DFT results

Crystal & Space group & Case & Method & Remark & Result & experiment \\
\hline
MnBi & P63/mmc & - & SevenNet-0 (machine-learned potential) & - & average volume per atom 23.2 Å^3/atom & volume 24.50 Å³/atom (diffraction) \\
Mg3Sb2 & P-3m1 & +0.5% biaxial strain in the (11-20) plane & r2SCAN meta-GGA & - & a-axis length 4.580 Å; c-axis length 7.280 Å; crystallographic density D_x 3.991 g cm⁻³; mean NN distance 2.881 Å; distance from antimony to the closest atom in its first coordination shell 2.823 Å; largest Sb–ligand distance in the first coordination shell 3.134 Å & unstrained Mg3Sb2 (P-3m1): a = 4.57, c = 7.22 Å; unstrained Mg3Sb2 (α, P-3m1): density 4.088 g/cm³ \\
NaTlZn2F6 & Pmm2 & at 7.5 GPa & GW (G₀W₀@PBEsol) & - & theoretical E_g 6.63 eV & - \\
tetragonal Pt2AgZn & P4/mmm & - & DFT (PBEsol) & - & average volume per atom 14.9 Å^3/atom & - \\
sinoite (Si2N2O) & - & - & r2SCAN meta-GGA & - & theoretical E_g 5.63 eV & - \\
In4PAs2Sb & Pm & - & DFT (PBE) & doubtful & VRH shear modulus G 23.85 GPa; isotropic Young's modulus in the Voigt–Reuss–Hill (VRH) scheme 61.15 GPa; Voigt-Reuss-Hill Poisson ratio ν_VRH 0.282; calculated Vickers hardness (empirical relation) 3.601 GPa; speed of sound (longitudinal, polycrystalline) 3.890 km s⁻¹; polycrystalline transverse sound velocity 2.143 km s⁻¹ & - \\
cubic BaTiO3 & - & -2% (111) biaxial strain & GW (G₀W₀@PBE) & - & theoretical E_g (direct) 3.091 eV & unstrained BaTiO3 (Pm-3m): band gap 3.41 eV (thermal gap from high-temperature equilibrium conductivity (above 600 C), conductivity minimum vs PO2) \\
trigonal TiCl3 & P-31m & - & rev-vdW-DF2 & - & crystallographic density D_x 2.867 g cm⁻³; mean NN distance 2.413 Å; a-axis length 5.949 Å; c-axis length 5.829 Å; average nearest-neighbor distance at the 6-coordinate Ti site 2.413 Å & TiCl3 (hexagonal): density 2.64 g/cm³ (298 K) \\
tetragonal La2ScAlS6 & P4/mmm & - & SevenNet-l3i5+D3(BJ) (machine-learned potential) & - & lowest zone-center optical phonon frequency (negative if imaginary) -114.7 cm^-1 & - \\
trigonal ordered MoSe1.5Te0.5 & P3m1 & +1.2% [11-20] uniaxial strain & PBE+D3(BJ) & - & avg. transverse strain ε_T -0.229 % & - \\
Y3Sc4InN8 & Pm & at 6 GPa & HSE06 hybrid DFT & - & theoretical E_g 1.46 eV & - \\
monoclinic Ta3Zr2NbN3 & Cm & +1% (001) biaxial strain & PET-OMat-S (machine-learned potential) & - & E(ε) − E(0) 3.254 meV/atom; average in-plane stress (tensile positive) 3.604 GPa & - \\
monoclinic MgZnSiO4 & C2/m & -2% [010] uniaxial strain & HSE06@PBE & - & theoretical E_g 5.37 eV & - \\
h-TiAl2 & - & -3.6% biaxial strain parallel to (001), zero out-of-plane strain & r2SCAN meta-GGA & - & DOS near E_F (about ±0.2 eV) 0.358 states/eV per atom; E(ε) − E(0) 39.61 meV/atom; average in-plane stress (tensile positive) -12.18 GPa & - \\
tetragonal LaNi2Ge2 & I4/mmm & - & WC & - & average volume per atom 17.0 Å^3/atom & - \\
antifluorite Ca2Si & - & - & SevenNet-l3i5 (machine-learned potential) & - & average volume per atom 30.7 Å^3/atom & - \\
Sc2InN3 & P-3m1 & -1% uniaxial strain along [0001] & HSE06 hybrid DFT & - & theoretical E_g 2.19 eV & - \\
monoclinic SiO2 & Cc & +2% [010] uniaxial strain & DFT (PBE) & - & largest O–ligand distance in the first coordination shell 1.627 Å; avg. transverse strain ε_T 0.020 % & - \\
Sr2ZrPbO6 & P4/mmm & - & SevenNet-l3i5 (machine-learned potential) & - & lowest zone-center optical phonon frequency (negative if imaginary) -173.0 cm^-1 & - \\
rhombohedral InAlO3 & R32 & +0.8% (11-20) biaxial strain & MACE-MPA-0 (machine-learned potential) & - & average volume per atom 10.9 Å^3/atom & - \\
tetragonal ordered Ge0.25Si0.75 & P-4m2 & -1.5% (100) biaxial strain & GFN1-xTB (tight binding) & - & E(ε) − E(0) 5.159 meV/atom; average in-plane stress (tensile positive) -2.457 GPa & - \\
orthorhombic ordered Sn0.5Ge0.5Se0.5Te0.5 & Pmm2 & +1.5% biaxial strain parallel to (001), zero out-of-plane strain & DFT-LDA & without LO-TO splitting & highest Γ-point phonon frequency 162 cm^-1 & - \\
orthorhombic MgSn3O4 & Pmm2 & - & PBE+D3(BJ) & - & hole effective mass (harmonic mean over directions) 0.700 m0 & - \\
Hf2ZrCN2 & C2 & +2.4% biaxial strain in the (001) plane, other dimensions held & DFT (PBE) & - & DOS near E_F (about ±0.4 eV) 0.282 states/eV per atom; average in-plane stress (tensile positive) 13.03 GPa & - \\
PbGeO3 & Pm-3m & +2% uniaxial strain along [001], other dimensions held & SevenNet-0+D3(BJ) (machine-learned potential) & - & E(ε) − E(0) 3.345 meV/atom; applied uniaxial stress (σ > 0 for tension) 4.481 GPa & - \\
rhombohedral CdBe4S3Se2 & R3m & - & r2SCAN meta-GGA & - & theoretical E_g (direct) 2.539 eV & - \\
cubic In2Ge2O7 & - & - & revPBE+D3(BJ) & - & average volume per atom 10.8 Å^3/atom & In2Ge2O7 (C2/m): volume 12.54 Å³/atom (diffraction) \\
Ge2P2Te & - & 2D form, ε_biax = +2.4% in plane & PW91 & - & vacuum work function 5.08 eV & - \\
orthorhombic IrCu2Al3 & Cmmm & +3.6% biaxial strain parallel to (001), zero out-of-plane strain & DFT-LDA & - & DOS near E_F (about ±0.2 eV) 0.281 states/eV per atom; E(ε) − E(0) 35.06 meV/atom; average in-plane stress (tensile positive) 10.89 GPa & - \\
Sc3InAlN5 & I4mm & +3% biaxial strain in the (110) plane & DFT (PBEsol) & doubtful: the gap is so narrow that the bands may be inverted & hole effective mass (harmonic mean over directions) 0.346 m0 & - \\
In4GaSb5 & Cm & -2.4% biaxial strain in the (001) plane & DFT (PBE) & - & average in-plane stress (tensile positive) -1.706 GPa & - \\
orthorhombic ordered W0.75Mo0.25Se2 & Imm2 & +2% (010) biaxial strain & GFN1-xTB (tight binding) & - & theoretical E_g 1.35 eV & - \\